First-principles data

crystal; space group; experimental value; theory; remark; result
Sr2Co2O5; Cmmm; Sr2Co2O5 (Ima2): volume = 13.36 Å³/atom (diffraction); r²SCAN+U; -; mean atomic volume 12.6 Å^3/atom
Ti3Ru3Ge2Si; P-62m; -; r²SCAN; -; total magnetic moment per atom 0.00 μB per atom
Mn2Ni4RhCu; I4/mmm; -; GGA-PBE; -; "largest local moment 3.22 μ_B; spontaneous magnetization 0.98 T; abs(P(EF)) 22 %; magnetic energy difference ΔE = E_other − EFM (lowest-energy other order) 92 meV per magnetic atom"
Mn3O2S; C2221; -; GGA-PBE; -; formation energy -1.12 eV/atom
RbPaSe3; Pm-3m; -; r²SCAN; -; "calculated density 5.54 g/cm^3; energy relative to the most stable decomposition products -35 meV per atom; cohesive energy per atom 4.56 eV/atom"
cubic perovskite cesium calcium bromide; -; -; HSE; -; calculated min. direct gap 5.97 eV
Ti8InPb; P4/m; -; r²SCAN; -; "calculated density 6.43 g/cm^3; cohesive energy per atom 4.39 eV/atom; DOS at the Fermi level 0.55 per eV per atom"
MgMnF4; I41md; -; r²SCAN+U; -; formation energy -3.39 eV/atom
cuprospinel (copper ferrite); -; -; r²SCAN; -; mean atomic volume 10.5 Å^3/atom
EuNi5InAs2; P4/mmm; -; r²SCAN; -; total magnetic moment per atom 0.00 μB per atom
K3NaLi2(BO3)2; C2; -; GGA-PBE; -; mean atomic volume 13.6 Å^3/atom
AcAlF6; R-3m; -; r²SCAN; -; ε_elec from r2SCAN 2.40
Tl2Ag5O6; P-31m; -; r²SCAN; -; formation energy -0.38 eV/atom
Nb4SiB4; Immm; -; GGA-PBE; -; mean atomic volume 11.6 Å^3/atom
CoHfGeTe2; P4/nmm; -; r²SCAN; the magnetic order is undecided; "largest local moment 1.90 μ_B; spontaneous magnetization 0.19 T; abs(P(EF)) 23 %; magnetic energy difference ΔE = E_other − EFM (lowest-energy other order) 0.0 meV per magnetic atom"
RbCu2F7; P4/nbm; -; r²SCAN; -; formation energy -1.98 eV/atom